Computed values

Calculations on Rh(111) in contact with YAlO₃(001) with r2SCAN+rVV10 (remark: this method failed a lab check: a work of adhesion's change between two substrates) yield a reversible work per unit area to separate the interface into two free surfaces of 1.71 J m-2, a work of adhesion (capped at twice the metal surface energy) of 1.71 J m-2 and a contact angle (CA) of 111 °.

Calculations on LiSi2N3 in P31 with GW (G0W0@r2SCAN) yield a calculated energy band gap of 7.4 eV. Measurements on LiSi2N3 (Cmc21) find a band gap of 6.4 eV (powder).

With r2SCAN with HSE06 band edges, we obtain for an Au/AlP(110) Schottky contact (remark: this method failed a lab check: a barrier's change between two contacts on one III–V crystal; this method failed a lab check: a barrier's change between two nitrides or other such compounds on Si or Ge) a Schottky barrier height for electrons of 1.00 eV and a Schottky barrier height for holes of 1.26 eV.

Calculations on a Pt(100)/t-HfO₂(001) stack, lattice match 2 with r2SCAN+rVV10 with HSE06 band edges (remark: this method failed a lab check: a barrier's change between two metals on one substrate) yield a Schottky barrier height for electrons of 2.59 eV and a Schottky barrier height for holes of 3.71 eV. Experiment gives Pt on HfO2 a Schottky barrier for electrons of 3.3 eV (film, from band gap minus valence band offset, XPS) and a Schottky barrier for holes of 2.8 eV (film, valence band top relative to Pt Fermi level, XPS).

Calculations on TbHg(110) grown on LiBr(100) with r2SCAN+rVV10 yield a minimum interfacial distance of 3.03 Å and an interface dipole barrier of 0.738 eV.

Calculations on P42/mnm RuO2(101) on P63/mmc Ru(0001) with r2SCAN+rVV10 yield a work per unit area to separate the interface into two free surfaces of 3.14 J m-2, a minimum interfacial distance of 1.93 Å and a work function of RuO₂ minus that of Ru of 0.145 eV.

With r2SCAN+rVV10 with HSE06 band edges, we obtain for MgS(100) on top of GeAsSe(001) a barrier height for holes going from MgS to GeAsSe of 0.256 eV and a barrier height for electrons going from GeAsSe to MgS of 1.81 eV.

Calculations on Ir(111) in contact with SnO2-ended BaSnO₃(001) with r2SCAN+rVV10 yield an interfacial spacing d of 2.16 Å.

With HSE06 + spin-orbit coupling, we obtain for a Ge/AlAsP (P fraction 0.3125) heterostructure on GaAs(110) a barrier height for holes going from Ge to AlAs₀.₆₈₇₅P₀.₃₁₂₅ of 1.36 eV, a calculated band gap Eg of Ge of 0.711 eV and a calculated band gap Eg of AlAs₀.₆₈₇₅P₀.₃₁₂₅ of 1.98 eV.

With r2SCAN+rVV10 with HSE06 band edges, we obtain for a Pt(110)/CaP(10-10) stack (remark: this method failed a lab check: a barrier's change between two metals on one substrate) a Schottky barrier height for electrons of 0.606 eV and a Schottky barrier height for holes of 0.421 eV.

With r2SCAN+rVV10, we obtain for hexagonal La(0001) grown on YNi₂(111) a minimum interfacial distance of 2.66 Å.

Calculations on an Al(110)/MgV₂O₆(001) stack with r2SCAN+rVV10 with HSE06 band edges (remark: this method failed a lab check: a barrier's change between two metals on one substrate) yield a Schottky barrier height for electrons of 0.521 eV and a Schottky barrier height for holes of 3.46 eV.

With r2SCAN+rVV10, we obtain for P6/mmm YCu5(10-10) on P42/mnm SnO2(101), fit 2 (remark: this method failed a lab check: work of separation) a work per unit area to separate the interface into two free surfaces of 3.57 J m-2.

With HSE06 hybrid DFT, we obtain for SrGa₁₂O₁₉ (strontium hexagallate) in P6₃/mmc, No. 194 a calculated energy band gap of 4.0 eV.

With r2SCAN+rVV10, we obtain for Ca(100) grown on Nb₂AlC(0001) a work per unit area to separate the interface into two free surfaces of 2.10 J m-2, a minimum interfacial distance of 3.11 Å and a work function of Ca minus that of Nb₂AlC of -1.97 eV.

Calculations on an Au/BP(001) Schottky contact with r2SCAN with HSE06 band edges (remark: this method failed a lab check: a barrier's change between two contacts on one III–V crystal; this method failed a lab check: a barrier's change between two nitrides or other such compounds on Si or Ge) yield a Schottky barrier height for electrons of 1.03 eV and a Schottky barrier height for holes of 0.919 eV. Experiment gives Au on BP a Schottky barrier for holes of 0.87 eV (300 K, p-type, atomically clean surface, photoresponse).

Calculations on In(101) grown on hexagonal CuAlO₂(10-10) with r2SCAN+rVV10 (remark: this method failed a lab check: work of separation) yield a work per unit area to separate the interface into two free surfaces of 0.550 J m-2.

Calculations on body-centered cubic W(100) grown on AlN(10-10), lattice match 2 with r2SCAN+rVV10 yield a minimum interfacial distance of 2.34 Å and an interface dipole barrier of 0.856 eV.

Calculations on a HfSi/BeTe(110) Schottky contact with r2SCAN meta-GGA yield a specific interface energy γi of 1.29 J m-2.

Calculations on Be1 Ge1 N2 in P4₁2₁2, No. 92 with r2SCAN meta-GGA yield a calculated Eg^dir of 4.02 eV. As measured, Be1 Ge1 N2 (Pmc21) has a band gap of 4.9 eV (powder, diffuse reflectance).

Calculations on Bi1 Co2 Sc5 in P4/mmm, No. 123 (partner: MgO(001)) with r2SCAN meta-GGA yield a Wad on MgO(001) (r2SCAN) of 1.49 J m-2.

With vdW-DF-cx, we obtain for MgTi2N2 in P-3m1 a crystal density of 3.32 g/cc, an E_compound − E_competing phases of 515 meV atom⁻¹ and a D(EF) of 0.68 per eV per atom.

Calculations on Bi1 O12 Ta2 Y3 in P2/c, No. 13 with DFT (PBEsol) yield a compression modulus of 149 GPa.

With r2SCAN+rVV10, we obtain for TaC(100) grown on BeSe(110), lattice match 2 a minimum interfacial distance of 1.82 Å and an interface dipole barrier of -0.761 eV.

With r2SCAN+rVV10, we obtain for MgO(100) grown on Ca₃PN(100) a work per unit area to separate the interface into two free surfaces of 0.665 J m-2, a minimum interfacial distance of 2.12 Å and an interface dipole barrier of -0.318 eV.

With r2SCAN+rVV10, we obtain for I4/mmm TiAl3(112) on Pmc21 AlGaN2(100) [wurtzite (11-20)] (remark: this method failed a lab check: work of separation) a work per unit area to separate the interface into two free surfaces of 2.68 J m-2.

With r2SCAN meta-GGA, we obtain for CoNi7Si8 in P-1 a compression modulus of 185 GPa.

Calculations on TiB₂(10-12) grown on Ca₄Al₆O₁₃(100) with r2SCAN+rVV10 yield a minimum interfacial distance of 2.07 Å and an interface dipole barrier of 2.33 eV.

With r2SCAN+rVV10, we obtain for CuAlS₂(110) grown on SrBi₂O₄(100) a work per unit area to separate the interface into two free surfaces of 0.741 J m-2, a minimum interfacial distance of 1.78 Å and an interface dipole barrier of 2.75 eV.

Calculations on LaZn₅(0001) grown on CaI₂(0001) with r2SCAN+rVV10 yield a minimum interfacial distance of 3.65 Å and an interface dipole barrier of 0.448 eV.

With r2SCAN meta-GGA, we obtain for the (112) surface of Er2 Ir1 Os1 in P4/mmm, No. 123 a γ_surf of 1.8 J m-2.

Calculations on In0.75Al0.25As0.875Sb0.125/In0.25Al0.75Sb on In0.25Al0.75Sb(110) with HSE06 + spin-orbit coupling yield a barrier height for electrons going from In₀.₇₅Al₀.₂₅As₀.₈₇₅Sb₀.₁₂₅ to In₀.₂₅Al₀.₇₅Sb of 1.45 eV, a barrier height for holes going from In₀.₇₅Al₀.₂₅As₀.₈₇₅Sb₀.₁₂₅ to In₀.₂₅Al₀.₇₅Sb of -0.122 eV, a calculated band gap Eg of In₀.₇₅Al₀.₂₅As₀.₈₇₅Sb₀.₁₂₅ of 0.0853 eV and a calculated band gap Eg of In₀.₂₅Al₀.₇₅Sb of 1.41 eV.